MACE-MPA-0 (machine-learned potential) predicts that Zn2Hg2SeTe3 in P3m1 has a volume of 31.8 Å3/atom.
HSE06+D3(BJ) predicts that ZrNb3S8 in P-3m1 has a volume of 18.5 Å3/atom.
GGA-PBEsol predicts that LiFeTi2O6 in R3 (remark: not the ground state) has a volume of 10.0 Å3/atom.
HSE gives InGa3P4 in P3m1 a volume of 21.7 Å3/atom.
optPBE-vdW gives Hf2CuSn in P4/mmm a volume of 19.5 Å3/atom.
optB88-vdW gives W3MoS4O4 in Pm (-3% strain applied along the [100] axis) a volume of 14.7 Å3/atom.
r²SCAN gives HfNbGe2 in Imm2 a volume of 19.3 Å3/atom.
r²SCAN gives CsRbAu2O4 in Amm2 a volume of 23.3 Å3/atom.
DFT-LDA gives In2Ga2SbAs3 in R3m a volume of 26.3 Å3/atom.
OFR2 predicts that Zr2CO in R-3m (+1% strain applied along the [0001] axis) has a volume of 12.6 Å3/atom.
PET-MAD-S 1.6+D3(BJ) (machine-learned potential) gives delafossite AgAlO2 in R-3m (under biaxial strain of +1.6% in the (0001) plane) a volume of 11.2 Å3/atom. Experimentally, unstrained AgAlO2 (P63/mmc) has a volume of 11.09 Å³/atom (diffraction).
vdW-DF-cx gives Al4N3P in P-43m (under biaxial strain of +2.25% in the (001) plane) a volume of 13.1 Å3/atom.